DFT results

Formula, Space group, Case, Theory, Remark, Result, experimental value
PbSi₃, R3m, on the lattice of SnSi3, LDA, -, softest optical mode frequency at q = 0 (negative if unstable) 64.51 cm-1, -
Si, C2/m, +2.4% uniaxial strain along [100], Tersoff (force field), -, atomic volume 21.2 Å^3/atom, "unstrained Si (Fd-3m): volume = 20.02 Å³/atom (298 K, diffraction)"
GeSi₂, Cm, +0.75% uniaxial strain along [001], PBE, -, distance from silicon to the furthest atom in its first coordination sphere 2.447 angstrom; strain averaged over the two transverse directions -0.180 %, -
Ti₂HfCN₂, Imm2, -, PBEsol, -, atomic volume 10.3 Å^3/atom, -
LiCuHBr, R3m, -, PBE, -, E_form -0.46 eV per atom, -
L12 Co₃Pt, -, at 15 GPa, PBEsol, without LO-TO splitting, highest-frequency Γ mode without LO–TO splitting 261 cm-1, -
TaNbO₅, Pmc2₁, -, PET-MAD-S 1.6 (machine-learned potential), -, atomic volume 17.9 Å^3/atom, -
Co₂SiO₄, I-42m, -, LDA, -, ρ 4.304 g/cm^3; mean distance to the closest neighbouring atom 1.715 angstrom; lattice parameter a 4.532 angstrom; c lattice constant 7.888 angstrom; ⟨d⟩ from the Co site to its 4 NNs 1.913 angstrom, "Co2SiO4 (orthorhombic, Pnma): density = 4.63 g/cm³ (298 K)"
ordered AlP₀.₅As₀.₅, R3m, -, PET-OMat-S (machine-learned potential), -, G_Hill 42.40 GPa; E_Hill 106.7 GPa; C11 137.8 GPa; C12 45.23 GPa; C13 37.43 GPa; C33 147.2 GPa, -
w-BN, P6₃mc, "+1.6% biaxial strain in the (10-10) plane, other dimensions held", r2SCAN+D3(BJ)-ATM, -, softest optical mode frequency at q = 0 (negative if unstable) 482.4 cm-1; average electronic part of the relative permittivity 4.496, unstrained BN (F-43m): electronic permittivity = 4.5
Pb2SSe, -, sheet, r2SCAN+rVV10, doubtful, electron affinity (EA) 2.69 eV, -
HfNbO4, P4/mmm, -, MACE-MPA-0 (machine-learned potential), -, G_Hill 92.86 GPa; E_Hill 250.2 GPa; C11 400.1 GPa; C12 290.2 GPa; C13 135.1 GPa; C33 535.4 GPa, -
FeB, Pnma, -0.5% uniaxial strain along [001], PBEsol, -, magnetization M 0.55 μB/atom, "unstrained FeB (FeB type, Pnma): saturation moment per atom = 0.56 μB (bulk magnetic measurements)"
CaPbTi₂O₆, P4mm, -, HSE06, -, theoretical lowest direct bandgap 4.283 eV, -
MgZn3S4, P-43m, -1.5% biaxial strain in the (111) plane, PBE, -, lattice parameter a 5.472 angstrom; ρ 3.535 g/cm^3; mean distance to the closest neighbouring atom 2.357 angstrom; distance from zinc to the closest atom in its first coordination shell 2.348 angstrom; distance from zinc to the furthest atom in its first coordination sphere 2.363 angstrom; lattice strain Δd/d0 of the (111) planes 1.034 %, -
Ta₂MoHg, Fm-3m, at 12 GPa, PBEsol, doubtful, total density of states (TDOS) at EF 0.263 states/eV per atom; avg. Fermi velocity vF 2.483 10⁵ m/s, -
MnO, I-4m2, -, LDA, -, lattice parameter a 3.270 angstrom; c lattice constant 4.226 angstrom; ρ 5.214 g/cm^3; mean distance to the closest neighbouring atom 1.947 angstrom; distance from oxygen to the closest atom in its first coordination shell 1.947 angstrom; distance from oxygen to the furthest atom in its first coordination sphere 1.947 angstrom, "MnO (cubic, Fm-3m): density = 5.37 g/cm³ (298 K)"
ordered Hf₀.₅Zr₀.₅O₂, I4₁/a, -, PBE, -, atomic volume 11.4 Å^3/atom, -
Cd₅ZnO₆, P-3m1, +1.5% biaxial strain in the (0001) plane, CHGNet 0.3.0 (machine-learned potential), -, E_strain 2.872 meV/atom; mean in-plane stress σ∥ (positive = tensile) 2.334 GPa, -
Ba₄Cu₂O₃Se₃, Cm, -, PBE, -, atomic volume 24.3 Å^3/atom, -
alpha-WB, I41/amd, +1.6% biaxial strain in the (001) plane, r2SCAN, -, lattice parameter a 3.183 angstrom; c lattice constant 16.71 angstrom; ρ 15.28 g/cm^3; mean distance to the closest neighbouring atom 2.128 angstrom; distance from tungsten to the closest atom in its first coordination shell 2.349 angstrom; distance from tungsten to the furthest atom in its first coordination sphere 2.449 angstrom, "unstrained WB (I41/amd): density = 15.2 g/cm³ (298 K); unstrained WB (α, MoB type, I41/amd): a = 3.115, c = 16.93 Å"
In2Ga2AlP5, R3m, -2.4% biaxial strain in the (0001) plane, PET-OMat-S (machine-learned potential), -, E_strain 12.75 meV/atom; mean in-plane stress σ∥ (positive = tensile) -3.848 GPa, -
Mn₃O₄, Fdd2, "-2.4% uniaxial strain along [001], other dimensions held", PBEsol, -, me* 1.46 m₀, -
HfZr₂CN₂, I4mm, -, PBE, -, "bulk resistivity × MFP, c direction 19.44 10⁻¹⁶ Ω m²", -
Co₃InN, Pm-3m, +2% uniaxial strain along [111], SevenNet-l3i5 (machine-learned potential), -, atomic volume 11.5 Å^3/atom, -
MgSnO2, P4/nmm, -, HSE06, -, theoretical VBM–CBM gap 2.79 eV, -
Ba2CoMoO6, P4/mmm, -, PBEsol, -, E_form -2.26 eV per atom, -
MoReS₄, -, 2D sheet, r2SCAN, -, density of states within about 0.2 eV of the Fermi energy 0.554 states/eV per atom, -
MoSTe, R3m, -, LDA, -, theoretical lowest direct bandgap 1.509 eV, -
InLiO, P4/mmm, -, r2SCAN, -, density of states within about 0.4 eV of the Fermi energy 0.138 states/eV per atom, -
Zn₂VAsO₇, C2/m, C2/m order with 100% unlike pairs, r2SCAN, -, me* 2.77 m₀, -
β-MgPd3, Pm-3m, -, EAM (force field), -, vL (polycrystal) 4.359 km s⁻¹; isotropic aggregate VS 1.825 km s⁻¹; Debye temperature ΘD from the average sound velocity 243.9 K, -